ZrHfO4 (space group Cmmm, #65), +3% strain along the [001] axis, no transverse cell relaxation / HSE06@PBE / calculated direct gap Eg,dir: 5.477 eV
Al2AsSb (space group R3m), +2% biaxial strain in the (11-20) plane / PBE0 / calculated direct gap Eg,dir: 1.446 eV
h-BN, biaxial ε∥ = -3%, (0001) plane / GW (G0W0@PBEsol) / calculated direct gap Eg,dir: 5.432 eV [measured: BN (hexagonal (h-BN), P63/mmc): smallest direct gap 6.45 eV (film, doped, 300 K, photocurrent excitation spectroscopy)]
InAlSb2 (space group I-42d), +3% biaxial strain in the (001) plane, other dimensions held / PW91 (remark: doubtful: the gap is so narrow that the bands may be crossed or inverted) / calculated direct gap Eg,dir: 0.077 eV
Ge2Si3 (space group Imm2, #44) / MS2 / calculated direct gap Eg,dir: 1.113 eV
MoSSe (space group P-6m2, #187), (0001) in-plane biaxial strain of +1.5%, no out-of-plane cell relaxation / GFN1-xTB (tight binding) (remark: doubtful: it relaxed to a cell whose proportions differ from the given one's by over 8%) / calculated direct gap Eg,dir: 0.438 eV
YLaO3 (space group P3m1, #156), biaxial ε∥ = -1.2%, (0001) plane / TPSS / calculated direct gap Eg,dir: 4.639 eV
InScN2 (space group R-3m, #166), biaxial ε∥ = +1%, (0001) plane / DFT-LDA / calculated direct gap Eg,dir: 2.377 eV
ZrSc2PbO6 (space group P21/c, #14) / HSE06 hybrid DFT / calculated direct gap Eg,dir: 2.610 eV
Cu5AgCl6 (space group P3m1, #156), uniaxial strain ε = +1.5% along [11-20] / DFT-LDA / calculated direct gap Eg,dir: 0.362 eV
Zn3Cd2MgO6 (space group Cm, #8), at a pressure of 15 GPa / HSE06@PBE / calculated direct gap Eg,dir: 2.265 eV
TiGe (space group P63mc, #186), using the SnGe cell parameters / DFT-LDA / calculated direct gap Eg,dir: 0.548 eV
BaHI (space group P4/nmm, #129), sheared by +2.25% between the [100] and [001] axes / HSE06 hybrid DFT / calculated direct gap Eg,dir: 3.818 eV
Bi2OS2 (space group P4/nmm) / HSE06@PBE / calculated direct gap Eg,dir: 1.174 eV [measured: band gap 0.99 eV (tetragonal layered, CeOBiS2 type, powder, diffuse reflectance)]
ZnCd3Te4 (space group P-43m) / HSE03 / calculated direct gap Eg,dir: 1.716 eV
rock salt BaSe / GW (G0W0@LDA) / calculated direct gap Eg,dir: 3.284 eV [measured: smallest direct gap 3.66 eV (NaCl structure, 2 K, at X)]
m-ZrO2, (010) in-plane biaxial strain of +1.6%, no out-of-plane cell relaxation / rev-vdW-DF2 / calculated direct gap Eg,dir: 3.717 eV [measured: unstrained ZrO2 (monoclinic, P21/c): smallest direct gap 5.3 eV (electron energy loss spectroscopy)]
Ga2AlInN3P (space group Pm, #6), (001) in-plane biaxial strain of -3%, no out-of-plane cell relaxation / HSEsol / calculated direct gap Eg,dir: 0.610 eV
ZnCd2MgO4 (space group Cm, #8), at a pressure of 5 GPa / GGA-PBEsol / calculated direct gap Eg,dir: 0.382 eV
SiSn (space group F-43m) / rSCAN / calculated direct gap Eg,dir: 1.024 eV
cassiterite (SnO2) / GGA-PBE / calculated direct gap Eg,dir: 1.073 eV [measured: band gap 3.6 eV (bulk)]
Ba3SrTa2O9 (space group P63/mmc), -2.4% biaxial strain in the (10-10) plane / HSE06@PBE / calculated direct gap Eg,dir: 5.588 eV
In6P5As (space group P3m1, #156) / HSE06@PBE / calculated direct gap Eg,dir: 1.013 eV
pyrite PtP2 / HSE06@PBE / calculated direct gap Eg,dir: 2.119 eV
SnGeSe2 (space group Cm, #8) / GW (G0W0@PBE) (remark: doubtful: the gap is so narrow that the bands may be crossed or inverted) / calculated direct gap Eg,dir: 0.045 eV
alpha-Bi2Se3 / GW (G0W0@PBEsol) / calculated direct gap Eg,dir: 0.406 eV [measured: band gap 0.3 eV (quintuple-layer structure, ARPES)]
PtTiSi (space group F-43m, #216), uniaxial strain ε = -1% along [001] / B3LYP / calculated direct gap Eg,dir: 2.941 eV
BaTe2 (space group I4/mcm), +2% biaxial strain in the (001) plane, other dimensions held / GGA-PBE / calculated direct gap Eg,dir: 1.196 eV
Li2HOI (space group Pnma, #62) / RPBE / calculated direct gap Eg,dir: 4.582 eV
Cs2PtI6 (space group Fm-3m), +2.4% biaxial strain in the (111) plane / DFT-LDA / calculated direct gap Eg,dir: 0.233 eV [measured: unstrained Cs2PtI6 (Fm-3m): optical gap 1.3 eV (powder, UV-vis-NIR with integrating sphere)]
BiTlSe2 (space group R-3m, #166) / GW (G0W0@PBE) / calculated direct gap Eg,dir: 0.521 eV
Al2YLaO6 (space group R32, #155), biaxial ε∥ = +0.75%, (10-10) plane / PBE0@PBE (remark: doubtful: the cells may differ in a second way, such as a distortion that only some of them made, so their differences needn't come from the stated change) / calculated direct gap Eg,dir: 6.924 eV